Simulation summary

In experiments on Sc (P63/mmc), the volume is 25.00 Å³/atom (diffraction). At the PBE0 level, α-Sc shows a V/N of 25.0 Å3/atom.
In the lab, InRbS2 (C2/c) shows a volume of 29.33 Å³/atom (diffraction). At the MS2 level, monoclinic InRbS2 (C2/c) shows a V/N of 30.0 Å3/atom.
When RbH (Fm-3m) is measured, the volume is 27.50 Å³/atom (diffraction). At the DFT (PBEsol) level, rock-salt RbH (Fm-3m) shows a V/N of 26.0 Å3/atom.
Experiment gives ZrB2 (P6/mmm) a volume of 10.18 Å³/atom (diffraction). According to SCAN, AlB2-type ZrB2 has a V/N of 10.2 Å3/atom.